Experimentally, NbSe2Br2 (C2/m) has a = 6.662, b = 11.677, c = 7.083 Å (293 K, X-ray diffraction, on the paper's own axes). According to PBE+D3(BJ), NbSe₂Br₂ (C2/m, #12) ((001) plane strained biaxially by +3.6%) has an a of 6.840 Å, a b-axis length of 12.10 Å, a unit-cell parameter c of 6.911 Å, a volumetric mass density of 5.153 g/cc, an avg. NN distance rNN of 2.566 Å and a minimum first-shell coordination distance d_min of Br of 2.791 Å.